- MgZn₂O₃ (010) (space group Imm2, no. 44), slab thickness = 4.9 Å: DFT-PBE γ_surf 0.94 J/m2
- SbTaS4, sheet: DFT-PBE a 3.628 Å, b-axis lattice constant 6.577 Å, mean nearest-neighbor separation 2.501 Å, thickness between the outermost atoms 2.890 Å, mean interatomic distance between tantalum and its 6 nearest neighbouring atoms 2.485 Å
- LiP5 (space group Pna21), (100) surface, 5.3 Å film: DFT-PBEsol (remark: doubtful: it includes the strain energy of another functional's geometry) γ_surf 0.71 J/m2
- Sn₃Si₂Ge₅ (space group R3m, no. 160): GFN1-xTB (tight binding) bulk modulus K 66 GPa
- SnGeSe₄ (space group P3̄m1, no. 164), neutral germanium-on-tin antisite defect, 36-atom simulation cell, with respect to the elemental phases: PBE+D3(BJ) energy of formation 0.66 eV
- PtPdSi (space group F4̄3m, no. 216), iron-on-palladium substitution, sublattice concentration 1/8: MACE-MPA-0 (machine-learned potential) substitution energy 0.97 eV
- Fe₃Co₂Pd (100) (space group Cmmm, no. 65), slab thickness = 6.0 Å: DFT-PBE γ_surf 1.94 J/m2
- Cs₅RbCl₆ (space group P3̄m1, no. 164): DFT-PBEsol (remark: without LO-TO splitting) highest Γ-point phonon frequency 151 1/cm
- Al₈Sb₃As₃Bi₂ (space group Fmm2, no. 42): PET-OMAD-S (machine-learned potential) average volume per atom 27.3 Å³/atom
- Ba₂SnTiO₆ (space group Fm3̄m, no. 225): DFT-PBE a 8.192 Å
- Zn5S4Se (space group R3m), (11-20) surface, 7.8 Å film: DFT-PBE conduction band minimum below the vacuum level 3.72 eV
- PbSnPCl (space group R3m), S substituting for P, 1 in 7: DFT-PBEsol substitution energy -0.51 eV
- ZrHf₂O₆ (space group C222, no. 21): DFT-PBEsol a 6.163 Å, b-axis lattice constant 10.68 Å, unit-cell parameter c 6.769 Å, theoretical density 4.055 g cm⁻³, mean nearest-neighbor separation 1.947 Å, mean interatomic distance between zirconium and its 4 nearest neighbouring atoms 1.946 Å
- HfSiO₄ (010) (space group Cmmm, no. 65), slab thickness = 13.0 Å: DFT-PBEsol conduction band minimum below the vacuum level 5.72 eV
- Cd₆SnSb (space group P4/mmm, no. 123), lead-on-tin substitution, sublattice concentration 1/4: r2SCAN+rVV10 (remark: doubtful: it includes the strain energy of another functional's geometry) substitution energy -0.05 eV
- VTiGe₂ (space group Immm, no. 71): DFT-PBEsol average DOS within approximately ±0.2 eV of the Fermi level 0.622 states/eV per atom, Fermi-surface average of v_F 3.899 10⁵ m/s
- Cd4STe3 (space group Pmm2): DFT (LDA) (remark: doubtful) orientationally averaged effective hole mass (harmonic average) 0.126 mₑ
- η-AuSn₄ (space group Ccce, no. 68): DFT-PBEsol formation energy per atom -0.09 eV/atom [experimental value: AuSn4 (η, Aea2): formation enthalpy = -38.7 kJ/mol (273 K)]
- BeSnAs2 (space group R3m), Al substituting for Sn, 1 in 7: PET-MAD-S 1.6 (machine-learned potential) substitution energy -0.82 eV
- Na2AgAl3O6 (space group C2/m): DFT-PBE orientationally averaged effective hole mass (harmonic average) 1.078 mₑ, largest normal-mode wavenumber at the simulation cell's Brillouin-zone center 610.3 1/cm
- Pb₆SeTe₅ (101̄0) (space group P3̄m1, no. 164), slab thickness = 7.8 Å: MACE-MPA-0 (machine-learned potential) γ_surf 0.28 J/m2
- Mg₂CdZnO₄ (110) (space group P4mm, no. 99), slab thickness = 8.8 Å: DFT-PBEsol mean nearest-neighbor separation 2.097 Å, separation of the film's two opposite outermost atomic planes 7.081 Å, closest atom–atom distance 2.024 Å
- HfVO₄ (space group Pc, no. 7): PET-OMat-S (machine-learned potential) polycrystalline shear modulus in the Voigt-Reuss-Hill approximation 91.81 GPa, Hill-averaged Young's modulus 239.3 GPa, Voigt-Reuss-Hill Poisson ratio ν_VRH 0.303, polycrystalline longitudinal sound velocity 6.607 km s⁻¹, speed of sound (shear waves, polycrystal) 3.512 km s⁻¹, Debye temperature from elastic constants 526.8 K
- chalcostibite CuSbS₂ (010) (space group Pnma, no. 62), slab thickness = 7.7 Å: DFT-PBE calculated E_g^dir 1.124 eV [experimental value: bulk CuSbS2 (orthorhombic chalcostibite, Pnma): smallest direct gap = 1.41 eV (powder, UV-VIS-NIR diffuse reflectance)]
- InAl2PAs2 (space group Imm2), (100) surface, 4.1 Å film: PBE+D4 conduction band minimum below the vacuum level 3.74 eV
- Al₃B₃N₃Sb₂P (space group P6̄2m, no. 189): PBE+D3(BJ) formation energy per atom 0.03 eV/atom
- GeSiO4 (space group Cmmm), (010) surface, 9.3 Å film: DFT-PBE ionisation energy 7.53 eV
- SnGeSe₃S, sheet: DFT-PBEsol conduction band minimum below the vacuum level 5.64 eV
- GeSi₅ (100) (space group I4̄m2, no. 119), H-capped slab of thickness 7.7 Å: DFT-PBEsol slab thickness between the outermost non-H nuclei 5.797 Å, shortest distance between non-H atoms 2.344 Å
- NbSe₂ (space group P6₃/mmc, no. 194): DFT-PBE calculated energy gap 0.00 eV [experimental value: band gap = 0 eV (a metal, no gap)]
- LaScO3 (space group P21/m): MACE-MPA-0 (machine-learned potential) average volume per atom 16.3 Å³/atom [experimental value: LaScO3 (Pnma): volume = 13.31 Å³/atom (diffraction)]
- HfTi₃ (110) (space group P4/mmm, no. 123), slab thickness = 6.4 Å: DFT (LDA) (remark: doubtful: it includes the strain energy of another functional's geometry) γ_surf 1.93 J/m2